DFT results

r2SCAN predicts that Nb2O5 in Pmma (+2% biaxial strain in the (001) plane) (remark: doubtful) has a strain energy per atom of 12.77 meV/atom.
r2SCAN+rVV10 predicts that Sn2GeZnS4 in Pm has an effective mass of electrons of 0.70 m₀.
PBEsol predicts that rhombohedral NbPd2Au in R-3m (lattice parameters set to VPd2Au values) has a K0 of 268 GPa.
RPA@r2SCAN gives hexagonal MoRuAl in P-6m2 an E_f of -0.1 eV atom⁻¹.
HSE06 gives rhombohedral BiSbTe3 in R3m (remark: doubtful: it includes the strain energy of another functional's geometry) an E_f of 0.1 eV atom⁻¹.
HSE03 gives cubic KNiCl3 in Pm-3m (lattice parameters set to KHgCl3 values) a theoretical energy band gap of 2.4 eV.
In experiments on ZrO2 (phase not stated), the density is 6.1 g/cm³ (structural zirconia ceramic). PBEsol predicts that ZrO2 in P3121 has a density of 2.728 g/cm3, a ⟨dNN⟩ of 1.953 Å, a cell length a of 6.187 Å, a c-axis lattice parameter of 6.787 Å and an average of the 4 shortest interatomic distances from the Zr site of 1.953 Å.
HSE06 gives Pb2AlNbO6 in Fm-3m a theoretical direct band gap of 3.760 eV, an isotropic shear modulus μ (Hill approximation) of 98.46 GPa, a Young's modulus (Voigt–Reuss–Hill average) of 251.8 GPa, a single-crystal elastic constant C11 of 290.1 GPa, a single-crystal elastic constant C12 of 139.5 GPa and a single-crystal elastic constant C44 of 117.8 GPa.
G0W0+BSE predicts that tetragonal MgC2 in P4_2/mnm ((110)-plane biaxial strain: +1.5%) has a binding energy Eb of the lowest-energy direct exciton of 0.522 eV and a refractive index n at 589 nm with electron-hole interaction of 2.006.
WC gives cubic BaPdZn3 in Pm-3m (pressure: 2 GPa) a DOS within ~0.2 eV of EF of 0.544 states/eV per atom.
DD-PBE0 predicts that CdBH5 in C2/c (-0.5% biaxial strain in the (001) plane) has a theoretical energy band gap of 4.3 eV.
revTPSS predicts that tetragonal CsSnBr3 in P4/mbm ((001)-plane biaxial strain: +1.5%) has a theoretical energy band gap of 0.8 eV.
WC predicts that O3-NaCoO2 (uniaxial ε_[1-100] = +1%, ε⊥ = 0) has a theoretical energy band gap of 0.7 eV.
PET-MAD-S 1.6+D3(BJ) (machine-learned potential) predicts that triclinic C4H5BrAtN3 in P-1 has a lowest ω_opt(Γ) (< 0 if imaginary) of 29.42 1/cm.
PBEsol gives tetragonal CeIrAl4Ga2 in P4/mmm an E_f of -0.6 eV atom⁻¹.
rigid-ion Morse (force field) predicts that orthorhombic Ba2SnO4 in Fddd has a lowest ω_opt(Γ) (< 0 if imaginary) of 26.34 1/cm.
PBEsol gives ScInAl2N4 in Cmmm (at 6 GPa) a V/N of 10 A^3/atom.
HSE06 gives rhombohedral WPt3 in R-3m a theoretical energy band gap of 0.0 eV.
r2SCAN+SOC gives RbAu2PSe4 in I222 a V/N of 30 A^3/atom.
r2SCAN predicts that In4AlP4Sb in Imm2 (at 2 GPa) has an effective mass of electrons of 0.10 m₀.
PBEsol gives orthorhombic KVHFBr2 in Pmmm a net spin moment of 0.3 μ_B/atom.
r2SCAN+rVV10 predicts that trigonal V2MoSe4Te2 in P3m1 has a maximum atom-resolved spin moment of 1.178 μB.
PET-MAD-S 1.6 (machine-learned potential) predicts that orthorhombic BeHgGe2P4 in Ama2 has an E_f of -0.1 eV atom⁻¹.
BEEF-vdW predicts that tetragonal ZrVNi2Ge4 in P4mm has a theoretical energy band gap of 0.0 eV.
LDA gives tetragonal Ti2FeIr2CuGa2 in I-4 (remark: doubtful: it includes the strain energy of another functional's geometry) an energy difference ΔE with respect to the P-4m2 arrangement having 100% dissimilar-atom pairs of 17.64 meV/atom.
WC predicts that trigonal Lu3C2 in P-3m1 (lattice parameters set to Sc3C2 values) has a DOS within ~0.2 eV of EF of 0.732 states/eV per atom.
Experimentally, unstrained NpSn3 (Pm-3m) has a volume of 24.77 Å³/atom (diffraction). r2SCAN predicts that NpSn3 in Pm-3m (+1.5% biaxial strain in the (001) plane) has a V/N of 26 A^3/atom.
PBEsol predicts that trigonal VCrP in P-31m has an E_f of -0.3 eV atom⁻¹.
PBEsol gives tetragonal Mn2Al in I4/mmm a DOS within ~0.2 eV of EF of 0.869 states/eV per atom, a mean magnitude of the group velocity on the Fermi surface of 2.218 10⁵ m/s, an isotropic shear modulus μ (Hill approximation) of 142.8 GPa, a Young's modulus (Voigt–Reuss–Hill average) of 353.8 GPa, a single-crystal elastic constant C11 of 396.3 GPa and a single-crystal elastic constant C12 of 120.9 GPa.
r2SCAN predicts that tetragonal Ag3Zn2F7 in I4/mmm has an E_f of -1.9 eV atom⁻¹.
SevenNet-0 (machine-learned potential) gives tetragonal FeCo2PtN in P4/mmm a lowest ω_opt(Γ) (< 0 if imaginary) of 90.54 1/cm.
LDA predicts that tetragonal CTe2 in P4_2/mnm has a reciprocal of the direction-averaged inverse hole effective mass of 0.554 m₀.